{"formula": "Ge2LaMgPd2", "sg": "No. 164", "xc": "SevenNet-l3i5 (machine-learned potential)", "volume [Å³ per atom]": 19.6}
{"formula": "Ba2CaZn11", "sg": "No. 71", "xc": "GGA-PBEsol", "volume [Å³ per atom]": 21.0}
{"formula": "SeSiY2", "sg": "No. 141", "xc": "MACE-MPA-0 (machine-learned potential)", "volume [Å³ per atom]": 24.8}
{"formula": "CoH3Sc", "sg": "No. 63", "xc": "PET-OMat-S (machine-learned potential)", "volume [Å³ per atom]": 7.8}
{"formula": "MgSe4SiTl2", "sg": "No. 121", "xc": "r²SCAN", "volume [Å³ per atom]": 27.0}
{"formula": "AgLa2NiZn", "sg": "No. 11", "xc": "r²SCAN", "volume [Å³ per atom]": 23.6}
{"formula": "Al3Co7Fe2", "sg": "No. 71", "xc": "GGA-PBEsol", "volume [Å³ per atom]": 11.1}
{"formula": "Bi2ScAlO6", "sg": "R3", "xc": "SevenNet-0 (machine-learned potential)", "volume [Å³ per atom]": 12.7}
{"formula": "Hf5O6Zr", "sg": "No. 174", "xc": "GGA-PBEsol", "volume [Å³ per atom]": 12.3}
{"formula": "Sc6Te5", "sg": "No. 12", "xc": "PET-OMat-S (machine-learned potential)", "volume [Å³ per atom]": 25.9}
{"formula": "AgLa2Sn2", "sg": "No. 127", "xc": "GGA-PBEsol", "volume [Å³ per atom]": 27.8}
{"formula": "Cl6MnSnTl2", "sg": "No. 148", "xc": "GGA-PBEsol", "remark": "not the ground state", "volume [Å³ per atom]": 27.5}
{"formula": "C3Hf2Mo2", "sg": "No. 12", "xc": "PET-OMat-S (machine-learned potential)", "volume [Å³ per atom]": 12.9}
{"formula": "NaLi3O4", "sg": "Cm", "xc": "GGA-PBEsol", "volume [Å³ per atom]": 10.2}
{"formula": "Cd3Hg5Be2S2Te8", "sg": "Pm", "xc": "r²SCAN", "volume [Å³ per atom]": 30.8}
{"formula": "Hf2As", "sg": "I4/mmm", "xc": "PET-MAD-S 1.6 (machine-learned potential)", "volume [Å³ per atom]": 19.0}
{"formula": "CoNi2B", "sg": "P1", "xc": "r²SCAN", "volume [Å³ per atom]": 9.2}
{"formula": "NaCl-type GaTe", "xc": "PET-MAD-S 1.6 (machine-learned potential)", "volume [Å³ per atom]": 25.2, "measured": "GaTe (C2/m): volume 29.94 Å³/atom (diffraction)"}
{"formula": "Cr6PdRh", "sg": "No. 200", "xc": "PET-OMat-S (machine-learned potential)", "volume [Å³ per atom]": 12.5}
{"formula": "PbHfO3", "sg": "R-3c", "xc": "MACE-MPA-0 (machine-learned potential)", "volume [Å³ per atom]": 14.2, "measured": "PbHfO3 (Pbam): volume 13.97 Å³/atom (diffraction)"}
{"formula": "Cu2SnTe3", "sg": "No. 44", "xc": "WC", "volume [Å³ per atom]": 28.8}
{"formula": "AgPt8", "sg": "No. 139", "xc": "r²SCAN", "volume [Å³ per atom]": 15.6}
{"formula": "AgAl2CuSe4", "sg": "No. 38", "xc": "revTPSS", "volume [Å³ per atom]": 23.0}
{"formula": "ordered Hf0.25Zr0.75Se2", "sg": "No. 166", "xc": "SevenNet-l3i5+D3(BJ) (machine-learned potential)", "volume [Å³ per atom]": 25.1}
{"formula": "Sc6Fe3Zn3BC2", "sg": "C2/m", "xc": "GGA-PBEsol", "volume [Å³ per atom]": 14.9}
{"formula": "PTa", "sg": "No. 11", "xc": "r²SCAN", "remark": "doubtful: the differences between the cells may be largely numerical noise or rounding", "volume [Å³ per atom]": 15.5}
{"formula": "VWC2", "sg": "P4/mmm", "xc": "r²SCAN", "volume [Å³ per atom]": 9.8}
{"formula": "STe5Zn6", "sg": "No. 157", "xc": "GGA-PBEsol", "volume [Å³ per atom]": 26.3}
{"formula": "CoCuPtTi", "sg": "No. 11", "xc": "GGA-PBEsol", "volume [Å³ per atom]": 12.8}
{"formula": "Ba2TaS2Se2", "sg": "I4/mmm", "xc": "PET-MAD-S 1.6 (machine-learned potential)", "volume [Å³ per atom]": 27.2}
{"formula": "AsGa2Ti6", "sg": "No. 189", "xc": "GGA-PBEsol", "volume [Å³ per atom]": 15.9}
{"formula": "MgPt2Y", "sg": "No. 225", "xc": "SevenNet-l3i5 (machine-learned potential)", "volume [Å³ per atom]": 19.2}